Computed values

We ran LDA on MgNiP in P-6m2 and found that its D(E) averaged from about 0.2 eV below to about 0.2 eV above EF is 0.387 states/eV per atom and its Fermi-surface average of vF is 7.261 10⁵ m/s.
We ran HSE on Mg2SeTe in R-3m (uniaxially strained by -0.5% along [1-100]) and found that its softest optical mode frequency at q = 0 (negative if unstable) is 74.56 cm-1.
When NiMg in P4/mmm is calculated with HSE, the softest optical mode frequency at q = 0 (negative if unstable) is 267.5 cm-1.
We ran GGA-PBEsol on Hf2GeN4 in I-42d and found that its shear sound speed (polycrystalline) is 2.880 km s⁻¹ and its θD from the mean sound velocity is 411.7 K.
When Al2GaScN4 in P-42m is calculated with PET-MAD-S 1.6+D3(BJ) (machine-learned potential), the softest optical mode frequency at q = 0 (negative if unstable) is 219.3 cm-1, the Tr(κL)/3 at 300 K is 84.11 W/mK, the phonon thermal conductivity perpendicular to the c-axis at 300 K is 85.13 W/mK, the κL along the c axis at 300 K is 82.07 W/mK and the mean κ_lat of the monoisotopic crystal at T = 300 K is 86.51 W/mK.
We ran r2SCAN+SOC on Mg2Cd4Se5Te in P3m1 and found that its harmonic mean of the directional hole effective masses is 0.317 mₑ.
We ran r2SCAN+rVV10 on MgLiCsO2 in C2/m and found that its electron band mass is 0.70 mₑ.
When Cu2LiTlBr4 in I222 is calculated with vdW-DF-C09, the atomic volume is 26 Å3/atom.
When Cr3V in Immm is calculated with r²SCAN, the softest optical mode frequency at q = 0 (negative if unstable) is 230.5 cm-1.
We ran r²SCAN on chalcopyrite AgGaS2 in I-42d (-3% biaxial strain in the (001) plane) and found that its perpendicular strain ε⊥ along the (001) normal is 4.412 %.
We ran GFN1-xTB (tight binding) on B5N4P in I-4 (+2.4% uniaxial strain along [001]) and found that its strain energy Es is 6.271 meV/atom and its stress along the uniaxial loading direction (positive for tension) is 12.01 GPa.
When GaAl4P5 in R3m is calculated with PET-OMAD-S+D3(BJ) (machine-learned potential), the E_f is -0.5 eV atom⁻¹.
When K2Ag2ThS4 in C2/m (-0.8% uniaxial strain along [100]) is calculated with r²SCAN, the softest optical mode frequency at q = 0 (negative if unstable) is 57.27 cm-1.
We ran r²SCAN on TlLi3 in Fm-3m (+1% biaxial strain parallel to (111), zero out-of-plane strain) and found that its D(E) averaged from about 0.2 eV below to about 0.2 eV above EF is 0.369 states/eV per atom, its Fermi-surface average of vF is 9.000 10⁵ m/s, its strain energy Es is 0.743 meV/atom and its average in-plane normal stress (+ tensile, − compressive) is 0.625 GPa.
We ran HSE on vacancy-ordered double perovskite Rb2TeBr6 and found that its atomic volume is 37 Å3/atom.
When AlNiSrGe2 in I4mm is calculated with r²SCAN, the phonon resistivity ρph perpendicular to c at T = 300 K is 18.85 μΩ-cm, the ρc (phonon-limited, 300 K) is 16.07 μΩ-cm, the EPC constant λ is 0.335 and the mean free path of electrons at 300 K is 10.63 nm.
We ran LDA on ZnMgO2 in P-6m2 and found that its atomic volume is 11 Å3/atom.
When Al2Ga2PSbAs2 in Fmm2 is calculated with GFN1-xTB (tight binding), the shear sound speed (polycrystalline) is 2.419 km s⁻¹ and the θD from the mean sound velocity is 281.9 K.
When Zn2SnSiAs4 in I-42m (at 1.5 GPa) is calculated with HISS, the atomic volume is 23 Å3/atom.
We ran HSE on KAsS2 in P-3m1 and found that its elastic stiffness coefficient c13 is 26.19 GPa, its elastic stiffness coefficient c33 is 96.87 GPa, its elastic stiffness coefficient c44 is 26.36 GPa, its polycrystalline Poisson's ratio ν (Hill average) is 0.244, its longitudinal acoustic velocity (polycrystalline average) is 5.263 km s⁻¹ and its shear sound speed (polycrystalline) is 3.061 km s⁻¹.
When NiLiMg2 in P4/mmm is calculated with TPSS, the E_f is 0.0 eV atom⁻¹.
When Ta2Nb2C3 in R3m is calculated with r2SCAN+rVV10, the atomic volume is 12 Å3/atom.
We ran SevenNet-l3i5 (machine-learned potential) on SnFe3Ge2 in P6/mmm (-1.5% uniaxial strain along [11-20]) (remark: without LO-TO splitting) and found that its top zone-centre optical mode is 279 cm-1.
When zinc-blende AlSb is calculated with GGA-PBEsol (remark: without LO-TO splitting), the top zone-centre optical mode is 311 cm-1. Measurements on it find a highest zone-centre phonon of 319 cm⁻¹ (infrared reststrahlen reflectivity).